Calculated properties

hexagonal TaP(11-20) surface in No. 187, slab thickness = 9.9 Å by GGA-PBEsol -> work function 4.19 eV
tetragonal CuBS2(110) surface in No. 122, slab thickness = 7.0 Å by PET-MAD-S 1.6 (machine-learned potential) -> surface energy 0.37 J/m2
cubic Be4PdZn in No. 216, substitutional aluminum impurity at the zinc site, 1 of 4 replaced by LDA -> substitution energy -0.55 eV
orthorhombic Hg2GeO4 in No. 70, two-dimensional crystal, 1L nanosheet by PBE+D3(BJ) (remark: doubtful) -> lattice constant a 5.690 Å, lattice constant b 11.51 Å
monoclinic In4AlGaN6 in No. 8 by GGA-PBE -> hole mass (harmonic mean over directions) 0.157 m_e, shear modulus (Hill average) 67.06 GPa, Young's modulus (Hill average) 173.2 GPa, highest zone-centre vibration of the computed cell 660.2 cm⁻¹, energy of mixing from In2AlN3 and In2GaN3 in the Cm structure 1.250 meV/atom, Poisson's ratio (Hill average) 0.292
orthorhombic W2C(001) surface in No. 60, slab thickness = 10.4 Å by r²SCAN (remark: doubtful: it includes the strain energy of another functional's geometry) -> surface energy 3.54 J/m2
Na6SbBi in P-6m2, (11-20) surface, 10.7 Å film by HSE -> electron affinity 2.92 eV
monoclinic Sn4Ge3(001) surface in No. 12, slab thickness = 12.3 Å by optB88-vdW -> work function 4.21 eV
monoclinic InSe in C2/m, sheet, 2 layers by LDA -> cleavage energy 0.36 J/m2
monoclinic SnGeSb4Te8 in No. 8 by LDA (remark: doubtful: it includes the strain energy of another functional's geometry) -> formation energy -0.08 eV/atom
β-Sn in No. 141 by r²SCAN -> volume 27.6 Å³/atom [experimental value: volume = 27.05 Å³/atom (diffraction)]
Sb2Te3 in Pnma, neutral Sb vacancy (7-fold site), 40-atom cell by PBE+D3(BJ) -> mean outward shift of the defect site's first shell of neighbours -0.118 Å, largest shift of a host atom 0.603 Å
orthorhombic ordered Sn0.25Si0.75 in No. 42 by GGA-PBE (remark: doubtful: the gap is so narrow that the bands may be crossed or inverted) -> computed band gap 0.06 eV
niccolite (NiAs) by LDA -> density of states within about 0.4 eV of the Fermi level 0.574 states/eV per atom
L10 MnGa(110) surface, slab thickness = 7.7 Å by GGA-PBE -> magnetic moment 1.34 μB/atom
monoclinic PdNi3(010) surface in No. 11, slab thickness = 5.4 Å by GGA-PBEsol -> work function 4.97 eV
monoclinic InGa3Al2As6 in No. 6 by HSE06@PBE -> computed band gap 1.36 eV
Li4NCl in R-3m, (11-20) surface, 5.4 Å film by GGA-PBEsol -> ionization potential 3.02 eV
tetragonal SrFeNO2 in No. 123 by GGA-PBE -> density of states within about 0.4 eV of the Fermi level 0.495 states/eV per atom, spin polarisation near the Fermi level -14.74 %, largest spin moment on one atom 2.030 μB
VNbS4, two-dimensional crystal by GGA-PBE -> density of states within about 0.4 eV of the Fermi level 0.548 states/eV per atom, spin polarisation near the Fermi level 31.71 %, largest spin moment on one atom 1.037 μB
L12 PtFe3(111) surface in No. 221, slab thickness = 4.3 Å by LDA (remark: doubtful: it includes the strain energy of another functional's geometry) -> surface energy 2.49 J/m2
sudovikovite (PtSe2) by r2SCAN+D3(BJ) -> lattice constant a 3.733 Å [experimental value: a = 3.728, c = 5.081 Å (1T)]
Nb, neutral vacancy, 32-atom simulation cell, with respect to the elemental phases by GGA-PBEsol -> formation energy 2.67 eV [experimental value: Nb (bcc, Im-3m): vacancy formation energy = 2.75 eV]
tetragonal YPtZn(110) surface in No. 107, slab thickness = 5.0 Å by GGA-PBEsol -> work function 3.27 eV
collapsed tetragonal CaFe2As2(100) surface, slab thickness = 7.9 Å by LDA (remark: doubtful) -> surface energy 1.91 J/m2
ReMoWO9 in P3m1 by GGA-PBEsol -> density of states within about 0.4 eV of the Fermi level 0.139 states/eV per atom
Pb, film, in (0001) orientation,, approximately 15 Å thick, with Sn on the outermost Pb sites by GGA-PBEsol -> density of states within about 0.2 eV of the Fermi level 0.650 states/eV per atom
stishovite (SiO2) in No. 136, (110) surface plane, slab thickness = 5.9 Å by HSE06@PBE -> computed smallest direct gap 6.003 eV [experimental value: bulk SiO2 (P42/mnm): optical gap = 8.75 eV (single crystal, 290 K, optical absorption threshold)]
BeCl2 in P-3m1, sheet, 2 layers by r2SCAN+D3(BJ) -> cleavage energy 0.24 J/m2
orthorhombic ordered NbAs0.5P0.5(010) surface in No. 44, slab thickness = 10.1 Å by LDA -> mean distance to the nearest neighbour 2.499 Å, distance between the film's outermost nuclei 8.754 Å, shortest distance between two atoms 2.444 Å
pyrite-type PtSb2 in Pa-3, neutral Pt vacancy, 24-atom cell, Pt-rich by MACE-MPA-0 (machine-learned potential) -> formation energy 2.71 eV
rutile VO2(001) surface in No. 136, slab thickness = 5.4 Å by WC -> work function 4.96 eV [experimental value: VO2 (P21/c): work function = 4.81 eV]